{"compound": "cubic LaRhTe", "space_group": "F-43m", "method": "HSEsol+SOC", "calculated smallest direct gap [eV]": 1.375}
{"compound": "monoclinic RhCuTe4", "space_group": "P2/m", "system": "under 8 GPa pressure", "method": "OFR2", "density of states within about 0.2 eV of the Fermi level [states/eV per atom]": 0.443}
{"compound": "Li2MgBr4", "space_group": "Cmmm", "system": "+2.25% shear strain between [100] and [001]", "method": "PBE0", "remark": "without LO-TO splitting", "highest zone-center phonon [cm-1]": 337}
{"compound": "MgInAlSe2S2", "space_group": "C2", "method": "PBEsol", "transverse speed of sound in a polycrystal [km/s]": 2.129, "elastic Debye temperature [K]": 241.6}
{"compound": "La4Pt4Bi3Sb", "space_group": "Imm2", "method": "r2SCAN", "density [g/cm³]": 10.89, "mean distance to the nearest neighbour [Å]": 2.908, "lattice constant a [Å]": 4.668, "lattice constant b [Å]": 16.69, "lattice constant c [Å]": 8.156, "mean distance from the Bi site to its 3 nearest neighbours [Å]": 2.730}
{"compound": "triclinic Cu2TlAlS3Se", "space_group": "P1", "method": "HSE06", "calculated smallest direct gap [eV]": 1.178, "hole mass (harmonic mean over directions) [m_e]": 0.394}
{"compound": "tetragonal CdAl2S4", "space_group": "P-42m", "method": "HSE06", "volume [Å³/atom]": 23, "experiment": "CdAl2S4 (I-4): volume 22.82 Å³/atom (diffraction)"}
{"compound": "tetragonal Al4Pb", "space_group": "I4/m", "method": "PBEsol+D3(BJ)", "formation energy [eV/atom]": 0.2}
{"compound": "monoclinic InSe", "space_group": "C2/m", "system": "+0.75% isotropic strain within the (100) plane", "method": "rVV10", "remark": "doubtful: it relaxed to a cell whose proportions differ from the given one's by over 8%", "volume [Å³/atom]": 28}
{"compound": "rhombohedral Sn2TiS3Se3", "space_group": "R3", "method": "r2SCAN+rVV10", "density [g/cm³]": 4.782, "mean distance to the nearest neighbour [Å]": 2.526, "lattice constant a [Å]": 6.404, "lattice constant c [Å]": 18.14, "mean distance from the Sn site to its 6 nearest neighbours [Å]": 2.635}
{"compound": "orthorhombic Hf2ZrAu3Ag3Zn3", "space_group": "Imm2", "method": "r2SCAN+D3(BJ)-ATM", "density of states within about 0.4 eV of the Fermi level [states/eV per atom]": 0.371}
{"compound": "A15 Mo3Ga", "space_group": "Pm-3n", "method": "PET-OMAD-S (machine-learned potential)", "shear modulus (Hill average) [GPa]": 122.3, "Young's modulus (Hill average) [GPa]": 311.8, "elastic constant C11 [GPa]": 444.1, "elastic constant C12 [GPa]": 124.2, "elastic constant C44 [GPa]": 102.1, "Poisson's ratio (Hill average)": 0.275}